## B19 MoIr in Pmma
optB88-vdW results
average volume per atom: 15 Å3/atom
experimental value: volume 14.64 Å³/atom (diffraction)

## Pd2PtAu in P4/mmm
HSE results
average volume per atom: 16 Å3/atom